GdPd3 (Pm-3m): theory against experiment

Volume. Calculations give 18.78 Å³/atom with LAK, 17.42 Å³/atom with r²SCAN, 17.36 Å³/atom with r2SCANh, 19.69 Å³/atom with vdW-DF2, 17.32 Å³/atom with vdW-DF3-opt2, 17.3 Å³/atom with optB86b-vdW, 18.26 Å³/atom with revPBE, 16.37 Å³/atom with DFT-LDA, 17.52 Å³/atom with PBE0, 18.14 Å³/atom with MACE-MPA-0 (machine-learned potential), 18.45 Å³/atom with B3LYP, 17.5 Å³/atom with HSE, 16.91 Å³/atom with GGA-PBEsol and 17.86 Å³/atom with GGA-PBE. In the lab it is 16.98 Å³/atom (diffraction).

Lattice constant a. Calculations give 4.03 Å with DFT-LDA, 4.102 Å with r2SCAN+D4, 4.121 Å with HSE, 4.219 Å with LAK, 4.107 Å with vdW-DF3-opt2, 4.105 Å with optB86b-vdW, 4.149 Å with GGA-PBE, 4.086 Å with PBE+D3, 4.038 Å with HSE06+D3, 4.116 Å with r²SCAN, 4.18 Å with revPBE, 4.123 Å with PBE0, 4.074 Å with GGA-PBEsol and 4.193 Å with RPBE. Experiment gives 4.08 Å (diffraction), 4.085 Å (304 K, X-ray diffraction) and 4.092 Å (cubic AuCu3 type, 300 K, powder X-ray diffraction).

Formation energy. Calculations give -0.996 eV/atom with HSEsol, -0.895 eV/atom with BLYP, -0.848 eV/atom with GGA-PBEsol, -0.914 eV/atom with r2SCANh, -0.978 eV/atom with HSE, -0.892 eV/atom with vdW-DF2, -0.827 eV/atom with RPBE, -0.852 eV/atom with r²SCAN, -0.863 eV/atom with vdW-DF-cx, -0.868 eV/atom with optB86b-vdW, -0.871 eV/atom with DFT-LDA, -0.842 eV/atom with GGA-PBE, -0.856 eV/atom with BEEF-vdW, with its ensemble's spread and -1.008 eV/atom with PBE0. Experiment gives -319 kJ/mol, or -0.826 eV/atom (formation enthalpy, powder, direct synthesis calorimetry).

Net moment. Calculations give 1.818 μB/atom with GGA-PBE, 1.77 μB/atom with PBE0, 1.77 μB/atom with HSE, 1.77 μB/atom with HSE06+D3, 1.772 μB/atom with vdW-DF2, 0 μB/atom with r²SCAN, 1.77 μB/atom with r2SCAN0, 1.79 μB/atom with LAK, 1.784 μB/atom with GGA-PBEsol, 1.77 μB/atom with r2SCANh, 1.77 μB/atom with B3LYP and 1.77 μB/atom with HSEsol. In the lab it is 1.75 μB (saturation moment per atom, cubic AuCu3 type, 1.8 K, isothermal magnetisation).